First-principles data

## Gd3NTl [Pm-3m, #221]
r²SCAN results
volume: 23 Å³ per atom

## BaAcScHfO6 [P1]
r²SCAN results
density: 7.98 g/cm³
cohesive energy: 7.02 eV/atom

## CaMgPoTe [I212121, #24]
HSEsol results
formation energy: -1.1 eV per atom

## BiPoSm [P4/nmm, #129]
r²SCAN+rVV10 results
volume: 32 Å³ per atom

## Heusler Co2FeSn [Fm-3m, #225]
PBE results
magnetic moment: 1.4 μB per atom
measured: Co2FeSn (Fm-3m): saturation moment per atom 1.295 μB (film, 5 K, magnetometry)

## AsMg4N6P [Cm, #8]
r²SCAN results
density: 3.49 g/cm³
cohesive energy: 4.37 eV/atom

## Cu2O3Zn [I-4m2, #119], double counting: following, kelvin: 600
PBEsol+DMFT at 600 K results
magnetic ions' share of the states at the poorer edge of the gap by DMFT, taken as 0 if there is no gap or a wide band sets it: 42 %

## B3FeW3 [Cmcm, #63]
r²SCAN results
largest atomic moment: 1.58 μB
magnetisation: 0.25 T
size of the spin polarisation at Fermi level: 18 %
lead of parallel spins over the best other order: 12 meV per magnetic atom